According to DFT (PBE), AsGaInSb(010) (#25) (15.4 Å film) has a mean nearest-neighbour (NN) spacing of 2.642 Å, a film thickness (nucleus to nucleus) of 13.79 Å and a minimum interatomic distance of 2.474 Å.
At the DFT (PBEsol) level, BaN2Si(001) (#64) (3.8 Å film) shows a mean nearest-neighbour (NN) spacing of 1.879 Å, a film thickness (nucleus to nucleus) of 2.563 Å and a minimum interatomic distance of 1.650 Å.
At the r2SCAN meta-GGA level, Cl2MgNa4Te2(100) (#139) (8.8 Å film) shows a conduction band minimum below the vacuum level of 2.56 eV.
According to Stillinger-Weber (force field), Cd2HgS2Te (#156) has a bulk modulus K of 55 GPa.
According to DFT (PBE), Ti3Nb2N5 (Immm) (remark: doubtful: it includes the strain energy of another functional's geometry) has a formation energy from the elements of -1.37 eV per atom.
According to AM05, Ge2MoSi2W (#1) has an electronic DOS in a window of about ±0.4 eV centered on the Fermi energy of 0.177 states/eV per atom.
According to MACE-MPA-0 (machine-learned potential), BST50 (#38) has a formation energy from the elements of -3.26 eV per atom.
According to DFT (PBEsol), a neutral Rh vacancy in Rh (Fm-3m) (27-atom cell, from the pure elements) has a formation energy of 2.38 eV. Experimentally, Rh (Fm-3m) has a vacancy formation energy of 1.9 eV (from non-linear high-temperature specific heat, modulation calorimetry).
According to DFT (PBEsol), GePd2Si(010) (#26) (12.3 Å film) has an electronic DOS in a window of about ±0.2 eV centered on the Fermi energy of 0.469 states/eV per atom.
At the r2SCAN meta-GGA level, the (100) surface of NbW2 (Fmmm) (4.8 Å film) (remark: doubtful: it includes the strain energy of another functional's geometry) shows a surface energy γ of 3.62 J/m².
According to PET-MAD-S 1.6 (machine-learned potential), germanium at the arsenic position in AsP3Th4 (#229) (1 in 4) has a substitution energy of 1.10 eV.
At the r2SCAN meta-GGA level, a neutral O vacancy (site 1 of 6) in Be5ZnO6 (Cm) (36-atom cell, from the pure elements) shows a formation energy of 8.04 eV.
According to DFT-LDA, alpha-lead(II) fluoride(001) (3.8 Å film) has a conduction band minimum below the vacuum level of 2.32 eV.
According to DFT (PBEsol), hcp cobalt has a unit cell dimension a of 2.453 Å, a cell length c of 3.962 Å, a crystal density of 9.483 g/cm^3, a mean nearest-neighbour (NN) spacing of 2.435 Å and a minimum interatomic distance of 2.435 Å. In the lab, Co (P63/mmc) shows a = 2.51 Å (hcp, 298 K) and a density of 8.9 g/cm³ (α, hexagonal).
According to PET-MAD-S 1.6 (machine-learned potential), Ge3Si2Sn5 (#8) has a formation energy from the elements of 0.09 eV per atom.
At the PBE+D3(BJ) level, a two-dimensional crystal of AgBiP2Se6 (#148) (2 layers) shows an ionization potential of 5.43 eV.
At the WC level, SbSi7 (#166) (far pair) (remark: doubtful: it includes the strain energy of another functional's geometry) shows an energy change ΔE on forming the pair from isolated defects of 0.100 eV.
According to PBEsol+D3(BJ), chalcopyrite As2BeSn(110) (11.9 Å film) (remark: doubtful: it includes the strain energy of another functional's geometry) has a surface energy γ of 1.13 J/m².
At the DFT-LDA level, the (001) surface of PtNi3 (C2/m) (8.5 Å film) shows a vacuum work function of 5.37 eV.
At the PET-MAD-S 1.6 (machine-learned potential) level, the (010) surface of Ta2AsP (Imm2) (6.8 Å film) shows a surface energy γ of 2.63 J/m².
According to DFT (PBE), antimony at the silicon position (next to 2 C) in CGe3Si4 (#38) (1 in 16) has an electronic DOS in a window of about ±0.4 eV centered on the Fermi energy of 0.143 states/eV per atom.
According to DFT (PBE), a sheet of Zr4S6TeSe (remark: doubtful: it includes the strain energy of another functional's geometry) has a mixing energy relative to isostructural Zr2S3Se and Zr2S3Te sheets of 0.815 meV/atom.
According to GW (G₀W₀@PBE), Ge3Si5 (#6) has a calculated electronic band gap of 0.99 eV.
According to DFT (PBEsol), the (100) surface of LaIr2Si2 (I4/mmm) (8.3 Å film) has a calculated electronic band gap of 0.00 eV. Experimentally, bulk LaIr2Si2 (P4/nmm) has a band gap of 0 eV (a metal, no gap).
At the SevenNet-0 (machine-learned potential) level, In2N5Sc2Y(010) (#71) (4.7 Å film) shows a surface energy γ of 0.88 J/m².
According to DFT (PBE), a neutral vacant selenium site (next to 2 Bi and 4 Sc) in a sheet of BiSSc3Se2Te3 (20-atom cell) has a calculated widest DOS gap near the Fermi level EF of 0.263 eV and a calculated energy gap between occupied and unoccupied states of 0.134 eV.
At the DFT (PBE) level, N2NbTa(11-20) (#187) (7.4 Å film) shows a mean nearest-neighbour (NN) spacing of 2.147 Å, a film thickness (nucleus to nucleus) of 5.740 Å and a minimum interatomic distance of 2.049 Å.
At the PBEsol+D3 level, brucite H2MgO2 shows a calculated electronic band gap of 4.58 eV.
According to DFT (PBE), a neutral Ba vacancy in Ba2NbSnO6 (P4/mmm) (30-atom cell) has an average displacement of first-nearest-neighbor atoms away from the defect site of 0.074 Å and a max. displacement of host atoms of 0.251 Å.
At the MACE-MPA-0 (machine-learned potential) level, the neutral bromine self-interstitial in vacancy-ordered double perovskite rubidium hexabromoplatinate (#225) (36-atom cell, from the pure elements) shows a formation energy of 0.50 eV.
At the r2SCAN meta-GGA level, As2GaIn2Sb(100) (#44) (4.3 Å film) shows a surface energy γ of 0.45 J/m².
At the RPBE level, Ni4Pt(100) (#12) (10.8 Å film) shows an electronic DOS in a window of about ±0.2 eV centered on the Fermi energy of 1.604 states/eV per atom, a spin polarisation near the Fermi level of -74.72 % and a largest local magnetic moment (spin contribution) of 0.781 μB.